DFT results

1. CaBi<sub>2</sub> (Cmcm, orthorhombic): GGA-PBEsol cell volume per atom 29.8 Å^3/atom; vs experiment: volume 30.82 Å³/atom (diffraction)
2. TlInZr2O6 (Amm2): GGA-PBE cell volume per atom 15.0 Å^3/atom
3. HfWTi2O8 (C222): r²SCAN computed electronic band gap 0.00 eV
4. Zr<sub>3</sub>SiO<sub>8</sub> (Amm2, orthorhombic): GGA-PBE electron band mass 1.26 m0
5. ordered In<sub>0.8</sub>Al<sub>0.2</sub>Sb (Imm2, orthorhombic), with the lattice vectors of Ga<sub>4</sub>AlSb<sub>5</sub>: GGA-PBE computed min. direct gap 0.670 eV
6. wurtzite BP (P63mc), -3% uniaxial strain along [11-20]: GGA-PBE (remark: without LO-TO splitting) maximum zone-center phonon frequency (no LO-TO splitting) 831 cm-1; vs experiment: unstrained BP (zinc blende, F-43m): highest zone-centre phonon 794 cm⁻¹ (300 K, Raman scattering)
7. rokühnite (H<sub>4</sub>FeO<sub>2</sub>Cl<sub>2</sub>): GGA-PBEsol cell volume per atom 11.9 Å^3/atom; vs experiment: volume 12.57 Å³/atom (diffraction)
8. In2AlP2As (Imm2), -3% uniaxial strain along [010]: MACE-MPA-0 (machine-learned potential) strain energy 6.241 meV atom⁻¹, uniaxial stress (tension positive) -2.663 GPa
9. MnRuPt3Ni3 (P4mm), +3% biaxial strain in the (001) plane: GGA-PBE cell volume per atom 13.8 Å^3/atom
10. Al<sub>2</sub>PN (P-4m2, tetragonal), at 2 gigapascals: PET-MAD-S 1.6 (machine-learned potential) (remark: without LO-TO splitting) maximum zone-center phonon frequency (no LO-TO splitting) 557 cm-1
11. ordered Ge<sub>0.5</sub>Si<sub>0.5</sub>O<sub>2</sub> (R-3m, rhombohedral): rigid-ion Morse (force field) cell volume per atom 18.9 Å^3/atom
12. BiSbSe<sub>2</sub>Te, two-dimensional crystal, biaxial strain ε<sub>∥</sub> = -2%: GGA-PBEsol strain energy 6.900 meV atom⁻¹, mean in-plane 2D stress (positive = tensile) -1.818 N/m
13. Ga<sub>6</sub>SbBi<sub>5</sub> (Cm, monoclinic), -4.5% axial strain along [010] at fixed cross-section: GGA-PBEsol (remark: doubtful) strain energy 16.73 meV atom⁻¹
14. Co<sub>3</sub>Si (P6<sub>3</sub>/mmc, hexagonal), ferromagnetic order: GGA-PBE N(E) within ~0.2 eV of E<sub>F</sub> 1.139 states/eV per atom, maximum local spin moment 0.000 μB
15. Sc2InGaO6 (R3), +3% uniaxial strain along [1-100], other dimensions held: r²SCAN (remark: doubtful) harmonic mean of the directional hole effective masses 2.049 m0
16. vanadium tantalum molybdenum phosphide (V2TaMoP4) (#187), -1% biaxial strain in the (0001) plane: revPBE computed electronic band gap 0.00 eV
17. MgZn3O4 (P3m1): PBE+D3(BJ) harmonic mean of the directional hole effective masses 0.680 m0
18. ScInGa2O6 (R3): MACE-MPA-0 (machine-learned potential) VRH shear modulus G 72.65 GPa, polycrystalline Young's modulus (Hill) 191.6 GPa, elastic stiffness constant C<sub>11</sub> 295.3 GPa, elastic stiffness constant C<sub>12</sub> 144.6 GPa, elastic stiffness constant C<sub>13</sub> 109.4 GPa, elastic stiffness constant C<sub>33</sub> 273.1 GPa
19. In2AlN3 (Cmc21), -0.8% biaxial strain in the (100) plane: GGA-PBE maximum distance from In to its first-shell neighbors 2.188 Å, strain perpendicular to the (100) plane 0.613 %
20. GeNbCSn (P3m1, trigonal): GGA-PBE cell volume per atom 18.8 Å^3/atom
21. ordered Hf<sub>0.25</sub>Ti<sub>0.75</sub>Si (Pm, monoclinic): optB86b-vdW N(E) within ~0.2 eV of E<sub>F</sub> 0.299 states/eV per atom
22. ordered Ta<sub>0.5</sub>Nb<sub>0.5</sub>As (Imm2, orthorhombic), +2.4% (100) biaxial strain: r²SCAN strain energy 16.35 meV atom⁻¹, mean in-plane stress (negative in compression) 6.278 GPa
23. Mn<sub>2</sub>GaAlGe<sub>2</sub> (P4mm, tetragonal), ε<sub>biax</sub> = -2.4% in the (110) plane, all other strains zero: DFT-LDA magnetic moment per atom 0.50 μB/atom
24. Ca<sub>3</sub>AsSb (Pm-3m, cubic), +2.4% axial strain along [110] at fixed cross-section: GGA-PBEsol (remark: without LO-TO splitting) maximum zone-center phonon frequency (no LO-TO splitting) 317 cm-1